Compound, Symmetry, System, Functional, Remark, Computed energy band gap [eV], experiment
ordered Ge1.5Si1.5N4, R3, "(10-10)-plane biaxial strain: -2.4%, cell clamped out of plane", DFT (PBE), -, 3.56, -
ordered Ge0.5Si2.5N4, R-3m, -1% isotropic strain within the (0001) plane, HSE06@PBE, -, 3.87, -
SrZrO3, P4mm, at 3 GPa, DFT (PBEsol), -, 3.32, -
ordered Sn0.125Si0.875, R3, P = 6 GPa, DFT (PBEsol), -, 0.00, -
Nb2MoGeSi5, Cm, -, DFT (PBEsol), -, 0.00, -
MnFePt2, P2/m, keeping the MnFeCo2 lattice, DFT (PBE), -, 0.00, -
BP (boron phosphide), P-6m2, WC-type before relaxation, GFN1-xTB (tight binding), -, 0.00, BP (F-43m): band gap 2.0 eV (298 K)
ordered Sn0.75Ge0.25Te, R3m, +1.2% isotropic strain within the (10-10) plane, r2SCAN+rVV10, doubtful: the gap is so narrow that the bands may be crossed or inverted, 0.08, -
GaAlO3, R-3, -, rSCAN, -, 4.68, "GaAlO3 (alloy, R-3c): band gap 6.45 eV (film, XPS energy-loss onset)"
PbTiO3 (PTO), Pm-3m, keeping the PbSnO3 lattice, GW (G0W0 from PBE), -, 2.73, -
Ga2CS, P3m1, +1.2% isotropic strain within the (10-10) plane, HSE06@PBE, -, 1.93, -
YSc2InN4, Pmm2, +1% isotropic strain within the (001) plane, WC, -, 0.65, -
ordered GeSe0.5Te0.5, Pmn2_1, "+2.25% shear, axes [001] and [010]", r2SCAN+rVV10, -, 0.49, -
MoCrS4, P-6m2, -, HSEsol, -, 0.63, -
Sc2Hg3Sb4, P-43m, P = 1 GPa, r2SCAN+rVV10, -, 0.51, -
BiAl3O6, Pm, -, mBJ, -, 1.70, -
Rb3NbS4, I-42m, -, HSE06@PBE, -, 3.67, -
NbP (niobium phosphide), I4_1md, P = 6 GPa, optB88-vdW, -, 0.00, "NbP (I41md) at ambient pressure: band gap 0 eV (a metal, no gap)"
SbBN2, P-6m2, -, HSE06 hybrid DFT, -, 0.00, -
ordered Hf0.5Zr0.5SSe, P-3m1, -, PBE+D3(BJ), doubtful: the gap is so narrow that the bands may be crossed or inverted, 0.04, -
GaCCl, P-3m1, -, DFT-LDA, -, 0.00, -
ordered ZrS1.5Se0.5, -, freestanding sheet, HSEsol, -, 1.43, -
Ge5As3, P4/mmm, P4/mmm order with 58% unlike pairs, LDA+SOC, -, 0.00, -
KYZr2O6, P4/mmm, -, r2SCAN meta-GGA, -, 3.26, -